A freestanding sheet of PbSb$_{2}$Te$_{4}$ in R$\bar{3}$m, No. 166 (2L) was studied in LDA, where its calculated electronic band gap equals 0.36 eV.

Within r²SCAN, the (11-20) surface of Li2SnN2 in P-3m1 (4.9 Å film) is found to have a calculated electronic band gap of 0.77 eV.

Within LDA, Nb6C2N in P312 is found to have a calculated electronic band gap of 0.00 eV.

A (010) film of HfTiSi2 (about 10 Å thick (on the ordered crystal's own axes), with Ta for the outermost Hf) was studied in GGA-PBE, where its calculated electronic band gap equals 0.00 eV.

Within GGA-PBE, rock-salt HgTe in Fm-3m is found to have a calculated electronic band gap of 0.00 eV. As measured, HgTe (F-43m) has a band gap of 0.0 eV (300 K).

Within PBE+D3(BJ), the (11$\bar{2}$0) facet of AlGaPSb in P3m1, No. 156 (film 4.1 angstroms in thickness) is found to have a calculated electronic band gap of 1.60 eV.

The (110) facet of intermetallic PdNiGaAl in P4mm, No. 99 (film 8.3 angstroms in thickness) was studied in GGA-PBEsol, where its calculated electronic band gap equals 0.00 eV.

Within HSE, the (11$\bar{2}$0) facet of AlAsInSb in P3m1, No. 156 (film 6.5 angstroms in thickness) is found to have a calculated electronic band gap of 1.24 eV.

Within GGA-PBE, the (110) surface of NbWCr2N2 in P4mm (4.2 Å film) (remark: doubtful) is found to have a calculated electronic band gap of 0.00 eV.

barium tellurate in I4$_{1}$/a, No. 88 was studied in revPBE, where its calculated electronic band gap equals 2.72 eV.

A freestanding sheet of indium gallium sulfide (InGaS$_{2}$) in R3m, No. 160 (2L) was studied in HSE06@PBE, where its calculated electronic band gap equals 2.26 eV.

Within r²SCAN, a thin film exposing the (0001) face of tellurium (around 14 angstroms thick, outermost tellurium swapped out for sulfur) is found to have a calculated electronic band gap of 0.00 eV.

Within r²SCAN, bcc tin in Im$\bar{3}$m, No. 229 is found to have a calculated electronic band gap of 0.00 eV. Experimentally, Sn (α, Fd-3m) has a band gap of 0.0 eV (300 K).

Within r2SCAN0, ZnGeSn2O6 in R3 is found to have a calculated electronic band gap of 2.86 eV.

Within optB88-vdW, S$_{7}$Se$_{3}$Sn$_{5}$ in Cm, No. 8 is found to have a calculated electronic band gap of 0.86 eV. In experiments on S7Se3Sn5 (alloy, P-3m1), the band gap is 1.8 eV (indirect absorption edge at 5-300 K).

YGaO3 in C2/m was studied in HSE06@PBE, where its calculated electronic band gap equals 4.67 eV.

LiNi2Sn in Fm-3m was studied in LDA, where its calculated electronic band gap equals 0.00 eV.

Within HSE06@PBE, the (100) surface of monoclinic AlGaO3 in C2/m (5.2 Å film) is found to have a calculated electronic band gap of 3.96 eV. Measurements on AlGaO3 (alloy, R-3c) find a band gap of 6.45 eV (film, XPS energy-loss onset).

A sheet of NbW2S4Se2 in Cm (2 layers) was studied in r2SCAN+rVV10, where its calculated electronic band gap equals 0.00 eV.

Within HSEsol, the (110) surface of α-SnS in Pnma (5.7 Å film) is found to have a calculated electronic band gap of 1.43 eV. As measured, bulk SnS (herzenbergite, Pnma) has a band gap of 1.1 eV (indirect).

Within RPBE, the (11$\bar{2}$0) facet of magnesium tin arsenide (MgSnAs$_{2}$) in R3m, No. 160 (film 6.5 angstroms in thickness) (remark: doubtful: the gap is so narrow that the bands may be crossed or inverted) is found to have a calculated electronic band gap of 0.12 eV.

Within revPBE, cubic antiperovskite Ca$_{3}$OSn is found to have a calculated electronic band gap of 0.00 eV.

The (001) facet of scheelite lanthanum niobate (film 11.7 angstroms in thickness) was studied in GGA-PBE, where its calculated electronic band gap equals 3.90 eV. Measurements on LaNbO4 (C2/c) find an optical gap of 4.35 eV (from a fit that allows for excitons, at an unstated temperature, by diffuse reflectance, on a powder).

Within GGA-PBEsol, CGe$_{2}$Si in P$\bar{4}$m2, No. 115 is found to have a calculated electronic band gap of 0.00 eV.